How well do first-principles methods describe wolframite NiWO4?

Curie-Weiss temperature
- calculated, r²SCAN+U: -17 K
- experiment: -85 K (along b, by magnetic susceptibility, on a single crystal)
- experiment: -106 K (along a, by magnetic susceptibility, on a single crystal)
- experiment: -91 K (along c, by magnetic susceptibility, on a single crystal)

Static dielectric constant
- calculated, DFT-LDA: 24.1
- calculated, revPBE: 20.8
- calculated, DFT (PBE): 20.1
- calculated, BLYP: 20.7
- calculated, HSE06 hybrid DFT: 14.8
- calculated, PBE0: 14.7
- calculated, r²SCAN+D3, with HSE06's ε∞: 14.8
- calculated, DFT (PBEsol): 20.7
- calculated, r²SCAN, with HSE06's ε∞: 15
- calculated, HSEsol: 14.3
- calculated, PBEsol+U: 15.3
- calculated, r²SCAN+U, with HSE06's ε∞: 14.6
- calculated, r²SCAN+rVV10, with HSE06's ε∞: 14.7
- calculated, RPBE: 21.2
- experiment: 17.4 (298 K, eps11, at 5-500 kHz)

Néel temperature
- calculated, r²SCAN+U: 31 K
- experiment: 62 K (by magnetic susceptibility, on a single crystal)
- experiment: 67 K (wolframite)

Formation energy
- calculated, HSE06 hybrid DFT: -1.956 eV/atom
- calculated, RPBE: -1.528 eV/atom
- calculated, DFT (PBE): -1.672 eV/atom
- calculated, r2SCAN meta-GGA: -1.992 eV/atom
- calculated, rVV10: -1.89 eV/atom
- calculated, DFT (PBEsol): -1.717 eV/atom
- calculated, rev-vdW-DF2: -1.812 eV/atom
- calculated, DFT-LDA: -1.95 eV/atom
- calculated, PBE0: -1.967 eV/atom
- calculated, vdW-DF2: -2.033 eV/atom
- calculated, HSE06, corrected for spin-orbit coupling: -1.946 eV/atom
- calculated, MS2: -1.845 eV/atom
- calculated, PBE+U: -1.925 eV/atom
- calculated, BEEF-vdW: -1.69 eV/atom
- experiment: -1127 kJ/mol, or -1.947 eV/atom (formation enthalpy)

Band gap
- calculated, vdW-DF3-opt2: 1.00 eV
- calculated, PBE0: 4.85 eV
- calculated, r²SCAN+D4: 2.16 eV
- calculated, LAK: 2.00 eV
- calculated, HSE06 hybrid DFT: 3.92 eV
- calculated, r2SCAN meta-GGA: 2.07 eV
- calculated, r²SCAN, corrected for spin-orbit coupling: 2.15 eV
- calculated, G0W0@HSE06 with spin-orbit coupling, on the r²SCAN+U structure: 4.56 eV
- calculated, MS2: 2.13 eV
- calculated, PBEsol with ACBN0's U's: 2.65 eV
- calculated, G0W0@HSE06, on the r²SCAN+U structure: 4.60 eV
- calculated, DFT-LDA: 0.00 eV
- calculated, r²SCANh, on the r²SCAN+U structure: 3.55 eV
- calculated, SCAN: 1.72 eV
- experiment: 3.0 eV (monoclinic wolframite, powder, 300 K, optical absorption)
- experiment: 2.97 eV (wolframite)

Bulk modulus
- calculated, HSE06 hybrid DFT: 171 GPa
- calculated, r²SCAN+U+rVV10: 181 GPa
- calculated, r²SCAN+U: 175 GPa
- calculated, r²SCAN+rVV10: 182 GPa
- calculated, r2SCAN meta-GGA: 175 GPa
- experiment: 137 GPa (monoclinic wolframite, powder, high-pressure synchrotron XRD)